compound & space group & system & measured & functional & remark & result \\
\hline
Nb3VS8 & #25 & - & - & DFT-PBEsol & - & DOS within ~0.4 eV of EF 0.623 states/eV per atom; spin polarization around the Fermi energy -5.93 %; max. atomic spin moment ms 0.986 Bohr magnetons \\
Pd2CoNiSn2Si2 & #6 & keeping the Pd2CoNiGe2Si2 lattice & - & LAK & - & theoretical energy band gap 0.00 eV \\
GeBiSb3S7 & P3m1 & - & - & optB86b-vdW & doubtful: it includes the strain energy of another functional's geometry & formation energy -0.38 eV/atom \\
indium(II) telluride (InTe) & - & 2D sheet & - & SevenNet-0 (machine-learned potential) & - & average two-dimensional elastic modulus E2D 27.77 N/m \\
gamma-trisilicon tetranitride & - & - & density = 4 g/cm³ (cubic spinel, X-ray density, X-ray diffraction), a = 7.8 Å (γ, powder, X-ray diffraction) & DFT-PBE & - & density 3.942 g cm⁻³; average nearest-neighbour interatomic distance 1.817 Å; a-axis lattice constant 7.790 Å; shortest Si nearest-neighbor distance 1.787 Å \\
strontium dichloride (SrCl2) & #58 & - & SrCl2 (Fm-3m): volume = 28.30 Å³/atom (diffraction) & SevenNet-l3i5 (machine-learned potential) & doubtful & volume per atom 34.3 Å3/atom \\
Sc3GaAlN5 & #107 & biaxially strained by +1.5% in the (001) plane, cell otherwise fixed & - & MACE-MPA-0+D3(BJ) (machine-learned potential) & - & E(ε) − E(0) 6.837 meV atom⁻¹; avg. in-plane stress (+ = tension) 6.712 GPa \\
GaAl2BAs4 & #8 & - & - & DFT (LDA) & doubtful: it includes the strain energy of another functional's geometry & formation energy -0.02 eV/atom \\
ScZnInC2 & #115 & - & - & PET-OMAD-S (machine-learned potential) & - & volume per atom 15.1 Å3/atom \\
cubic trilithium bismuthide & - & - & - & CHGNet 0.3.0 (machine-learned potential) & - & volume per atom 19.7 Å3/atom \\
LuTmIn2 & #225 & - & - & DFT-PBE & - & formation energy -0.42 eV/atom \\
MgZn3O4 & #156 & - & MgZn3O4 (alloy, P63mc): band gap = 3.83 eV (film, optical absorption) & PBE0@PBE & - & theoretical lowest direct band-gap energy E_dir 3.558 eV \\